First-principles data

At the GGA-PBE level, MgAlGe (space group No. 129) shows a V/N of 19.3 Å^3/atom.
According to r²SCAN, KZn2As4 (space group No. 139) has a V/N of 24.9 Å^3/atom.
According to r2SCAN+U, Li2Fe2(PO4)(P2O7) (space group No. 38) has a V/N of 10.9 Å^3/atom.
At the GGA-PBE level, Ta5RhB4 (space group P4/mnc) shows a V/N of 12.3 Å^3/atom.
At the r²SCAN level, Rb2AlNbO5 (space group No. 187) shows a V/N of 15.9 Å^3/atom.
At the GGA-PBE level, Cs2TiSe3 (space group No. 63) shows a V/N of 36.2 Å^3/atom.
According to r²SCAN, V3B2P2 (space group No. 194) (no spin) has a V/N of 10.7 Å^3/atom.
According to r2SCAN+U, LiV4O8 (space group No. 6) has a V/N of 10.4 Å^3/atom.
According to GGA-PBE, ScSbO4 (space group No. 13) has a V/N of 12.0 Å^3/atom.
At the r²SCAN level, ordered Cs0.75Rb0.25Sn (space group No. 11) shows a V/N of 48.1 Å^3/atom.
According to r2SCAN+rVV10, HgCrF6 (space group R-3) has a V/N of 12.9 Å^3/atom. Experiment gives HgCrF6 (R-3) a volume of 13.54 Å³/atom (diffraction).
At the r²SCAN level, CuRhO(AsO4) (space group C2/c) shows a V/N of 11.4 Å^3/atom.
According to r²SCAN, SrUTi2O6 (space group No. 31) has a V/N of 12.0 Å^3/atom.
According to r2SCAN+rVV10, LaNd3Ge2S2 (space group No. 139) has a V/N of 26.3 Å^3/atom.
At the r²SCAN level, Ba2Zr3O8 (space group No. 12) shows a V/N of 16.6 Å^3/atom.
At the GGA-PBE level, Na3YBr6 (space group C2/m) shows a V/N of 32.8 Å^3/atom.
At the r2SCAN+U level, AgCrF5 (space group No. 15) shows a V/N of 14.0 Å^3/atom.
At the r2SCANh level, SrAlPbH (space group No. 129) shows a V/N of 22.5 Å^3/atom.
According to r²SCAN, Sr3In2Si3O12 (space group Ia-3d) has a V/N of 12.6 Å^3/atom.
At the r²SCAN level, HgHfSe2 (space group No. 166) shows a V/N of 28.3 Å^3/atom.
According to r2SCAN+rVV10, ThSeS (space group No. 14) has a V/N of 28.2 Å^3/atom.
According to r2SCAN+U, SrNi2O5 (space group P-1) has a V/N of 12.0 Å^3/atom.
According to r²SCAN, CrTaO4 (space group I41md) has a V/N of 10.9 Å^3/atom.
According to GGA-PBE, Ta5B4C2 (space group Immm) has a V/N of 10.8 Å^3/atom.